crystal & symmetry & case & functional & result & lab value \\
\hline
Be15SiB2C6 & P-4m2 & - & r2SCAN & formation energy -0.2 eV per atom & - \\
triclinic Cu$_7$O$_4$(AsO$_4$)$_2$ & P$\bar{1}$, no. 2 & - & r2SCAN & density ρ 5.74 g/cc; E$_{compound}$ − E$_{competing}$ phases 47 meV per atom; E$_{coh}$ 4.11 eV per atom & - \\
rhombohedral MgZrO$_3$ & R$\bar{3}$, no. 148 & - & r2SCAN & net magnetic moment μ 0.0 μ_B/atom & - \\
orthorhombic CaMoO$_3$ & Pnma, no. 62 & - & r²SCAN+U & net magnetic moment μ 0.0 μ_B/atom & - \\
monoclinic GeSe$_3$ & P2$_1$/c, no. 14 & - & r²SCAN+rVV10 & formation energy -0.2 eV per atom & - \\
low-temperature phase MnBi & P63/mmc & - & r2SCAN & maximum magnetic moment on an individual atom 4.13 Bohr magnetons; magnetization 0.94 T; modulus of the electron spin polarization P(E$_F$) 22 %; lowest energy among non-FM spin configurations, referenced to FM 101 meV per magnetic atom & ordered moment = 3.5 μB (single crystal, for Mn, 300 K, single-crystal neutron diffraction), saturation magnetisation = 0.779 T (NiAs type, 290 K) \\
monoclinic SrTaCu$_2$As$_3$ & C2, no. 5 & - & r2SCAN & formation energy -0.6 eV per atom & - \\
AgGa & Pm-3m & no spin & r²SCAN+rVV10 & formation energy 0.1 eV per atom & - \\
tetragonal Fe$_2$B & I4/mcm, no. 140 & (103) surface & r2SCAN & surface energy σ 2.9 J/m^2 & - \\
orthorhombic Nb$_2$Si & Cmcm, no. 63 & - & a learned potential, on a structure that the potential relaxed and DFT didn't & volume after relaxation with a machine-learning interatomic potential instead of DFT 16.49 Å³/atom; ΔE$_f$ with both energy and relaxation from an ML potential instead of DFT -0.457 eV per atom; MLP-predicted formation energy with respect to competing phases for a structure relaxed by the MLP only, without DFT 182 meV per atom & - \\
orthorhombic Cs$_2$Co$_2$O$_5$ & Cmcm, no. 63 & - & r2SCAN & maximum magnetic moment on an individual atom 2.67 Bohr magnetons; magnetization 0.00 T; lowest energy among non-FM spin configurations, referenced to FM -508 meV per magnetic atom & - \\
Sc2MnAlBi & P-6m2 & - & r²SCAN+rVV10 & net magnetic moment μ 0.0 μ_B/atom & - \\